rubidium lithium hydride RbLi2H3 (P-3m1, No. 164), Mg-for-Li substitution, 12.5% Mg doping; PBE0 (remark: doubtful: the moment doesn't fit the electron count, so bands are partly filled on this k-mesh); calculated largest spacing between adjacent energy levels near the Fermi level 3.302 eV; calculated energy of the lowest unoccupied state relative to the highest occupied state 0.000 eV; total spin magnetic moment of the cell 0.750 Bohr magnetons; maximum site-projected spin moment 0.042 Bohr magnetons
BiSb5Te9 (Cm, No. 8), two-dimensional structure, layer number N = 1; r2SCAN+D3(BJ); cleavage energy 0.3 J/m²
intermetallic GaPb3 (P6_3/mmc, No. 194), neutral Pb-on-Ga antisite, 24-atom supercell, Ga-rich conditions; LAK (remark: doubtful: it includes the strain energy of another functional's geometry); formation energy E_f -0.3 eV
InGa2As2Sb (P3m1), (11-20) surface, 6.4 Å film; PBEsol; γ_surf 0.5 J/m²
MgZnCl4 (C2/m), Bi substituting for Mg, under +1.6% of biaxial strain in the (100) plane ({0001} on the underlying hexagonal axes), 1 in 6; PBE+D3(BJ); substitutional energy 4.9 eV
WMo (Cmmm), (010) surface, 9.0 Å film; LDA; work function Φ 4.7 eV
ordered CdTe0.25S0.75 (P-43m, No. 215); RPBE+D3; V/N 28 Å3/atom
Cd2SSe (P3m1); PET-MAD-S 1.6 (machine-learned potential); V/N 27 Å3/atom
MoSeTe (P-6m2, No. 187); HSE06; calculated largest spacing between adjacent energy levels near the Fermi level 0.764 eV; calculated energy of the lowest unoccupied state relative to the highest occupied state 0.764 eV
fluorite-type Al2Cu, neutral Cu vacancy, 24-atom supercell, Al-rich conditions; r2SCAN; formation energy E_f 1.3 eV
calcium tin lead oxide Ca6SnPbO2 (Fm-3m, No. 225); MACE-MPA-0 (machine-learned potential); compression modulus 57 GPa
hexagonal CdTe; Stillinger-Weber (force field); V/N 34 Å3/atom; vs observed: CdTe (F-43m): volume 34.01 Å³/atom (diffraction)
cesium chromium chloride CsCrCl3 (C2/m, No. 12), (100) face, 18.6 Å thin film; r2SCAN (remark: not the ground state); mean NN distance 2.636 angstrom; slab thickness between the outermost nuclei 16.74 angstrom; minimum nearest-neighbour distance 2.374 angstrom
alpha-BiFeO3; LDA; maximum site-projected spin moment 3.808 Bohr magnetons; vs observed: ordered moment 3.9 μB (for Fe, give or take 0.2, including the spin that spreads onto neighbouring oxygen, at 5 K, by inelastic neutron scattering, on a single crystal)
ordered Hf0.5Zr0.5Ge0.5Si0.5O4 (Pm, No. 6); SevenNet-l3i5+D3(BJ) (machine-learned potential); Hill shear modulus 107.9 GPa; Hill Young's modulus EH 279.4 GPa; ω_max(Γ) of the simulation cell 844.2 1/cm; νH 0.295; isotropic aggregate VP 7.595 km s⁻¹; polycrystalline transverse sound velocity 4.096 km s⁻¹
In2SbAs (I-42d); r2SCAN+SOC (remark: doubtful: it includes the strain energy of another functional's geometry); excess enthalpy over a mechanical mixture of I-4m2 InSb and I-4m2 InAs -1.475 meV/atom